quaternary Heusler SnNiCoMn | DFT (r2SCAN) | net magnetic moment: 1.49 μB/atom; vs lab value: saturation moment per atom 1.2 μB (5 K, magnetisation isotherm to 50 kOe)
K<sub>3</sub>TlTe<sub>2</sub>O<sub>6</sub> (space group P-3) | hybrid DFT (HSE06) | net magnetic moment: 0.00 μB/atom
Bi<sub>2</sub>OSe<sub>2</sub> (space group P4/nmm) | vdW-DF-cx | net magnetic moment: 0.00 μB/atom
CdCa<sub>4</sub>S<sub>5</sub> (space group R3m) | DFT (r2SCAN) | net magnetic moment: 0.00 μB/atom
Ga2SnTe (space group I-42d) | hybrid DFT (HSE06) | net magnetic moment: 0.00 μB/atom
Co<sub>2</sub>Na<sub>3</sub>SbO<sub>6</sub> (space group C2/m) | hybrid DFT (HSE06) (remark: the magnetic order is undecided) | net magnetic moment: 0.00 μB/atom
Zr<sub>3</sub>La<sub>2</sub>CaSr<sub>2</sub>O<sub>12</sub> (space group P1) | DFT (r2SCAN) | net magnetic moment: 0.00 μB/atom
ottemannite tin sesquisulfide (space group Pnma) | r2SCAN+rVV10 | net magnetic moment: 0.00 μB/atom
Pt<sub>2</sub>MnSe<sub>6</sub> (space group C2/m) | DFT (r2SCAN) | net magnetic moment: 0.00 μB/atom
Ga<sub>4</sub>AsP<sub>3</sub> (space group P-43m) | DFT (r2SCAN) | net magnetic moment: 0.00 μB/atom
W<sub>2</sub>La<sub>2</sub>O<sub>9</sub> (space group P2<sub>1</sub>/c) | r2SCAN+U | net magnetic moment: 0.00 μB/atom
Nb<sub>2</sub>AgTe<sub>4</sub> (space group C2/m) | r2SCAN+rVV10 | net magnetic moment: 0.00 μB/atom